gadolinium aluminate perovskite by HSEsol => elastic tensor component C33 408 GPa, elastic tensor component C44 152 GPa, elastic tensor component C66 166 GPa
sanmartinite (zinc tungstate) by r²SCAN+D4 => elastic tensor component C33 306 GPa, elastic tensor component C44 69.6 GPa, elastic tensor component C66 29.6 GPa
hexagonal tantalum diboride by PBE0 => elastic tensor component C33 497 GPa, elastic tensor component C44 226 GPa, elastic tensor component C66 261 GPa
cubic strontium germanate by r²SCAN+D3 => elastic tensor component C33 343 GPa, elastic tensor component C44 167 GPa, elastic tensor component C66 167 GPa
orthorhombic lead hafnate [Pbam, #55] by RPBE => elastic tensor component C33 214 GPa, elastic tensor component C44 68.0 GPa, elastic tensor component C66 67.2 GPa
B1 silver(I) chloride by SCAN => elastic tensor component C33 74.1 GPa, elastic tensor component C44 5.6 GPa, elastic tensor component C66 5.6 GPa [measured: C44 = 6.892 GPa (single crystal, 20 K, ultrasonic)]
A15 trimolybdenum silicide by HSEsol => elastic tensor component C33 556 GPa, elastic tensor component C44 135 GPa, elastic tensor component C66 135 GPa [measured: C44 = 130 GPa (single crystal, nanoindentation)]
skutterudite rhodium triantimonide by PBE0 => elastic tensor component C33 213 GPa, elastic tensor component C44 60.1 GPa, elastic tensor component C66 60.1 GPa
orthorhombic perovskite samarium scandate by RPBE => elastic tensor component C33 264 GPa, elastic tensor component C44 77.1 GPa, elastic tensor component C66 93.6 GPa
calcite CaCO3 [R-3c] by RPBE => elastic tensor component C33 76.7 GPa, elastic tensor component C44 27.7 GPa, elastic tensor component C66 40.4 GPa [measured: C33 = 84.3 GPa (calcite, single crystal), C44 = 32.7 GPa (calcite, single crystal, 298 K), C66 = 43.7 GPa (calcite, single crystal)]
skutterudite LaRu4P12 by AM05 => elastic tensor component C33 319 GPa, elastic tensor component C44 108 GPa, elastic tensor component C66 108 GPa
beta-gallia [C2/m, #12] by B3LYP => elastic tensor component C33 346 GPa, elastic tensor component C44 41.4 GPa, elastic tensor component C66 98.9 GPa
tetragonal gadolinium lithium fluoride (LiGdF4) [I41/a, #88] by r²SCAN+rVV10 => elastic tensor component C33 166 GPa, elastic tensor component C44 38.5 GPa, elastic tensor component C66 23.8 GPa
infinite-layer LaNiO2 by PBE+D3 => elastic tensor component C33 247 GPa, elastic tensor component C44 45.4 GPa, elastic tensor component C66 79.0 GPa
orthorhombic perovskite NaOsO3 by BEEF-vdW => elastic tensor component C33 258 GPa, elastic tensor component C44 67.9 GPa, elastic tensor component C66 73.0 GPa
θ-copper dialuminide [I4/mcm, #140] by PBEsol => elastic tensor component C33 193 GPa, elastic tensor component C44 30.2 GPa, elastic tensor component C66 48.7 GPa